Calculated properties

We ran GFN1-xTB (tight binding) on wurtzite BP (space group P63mc) and found that its atomic volume is 12.0 Å³ per atom. As measured, BP (F-43m) has a volume of 11.68 Å³/atom (diffraction).